DFT results

Task: estimate the HSE06 result for cubic perovskite PbSnO<sub>3</sub> (2.5 GPa).
Answer: calculated band gap 3.30 eV
Experimentally, PbSnO3 (Fd-3m) at ambient pressure has a band gap of 2.8 eV (powder, UV-vis diffuse reflectance).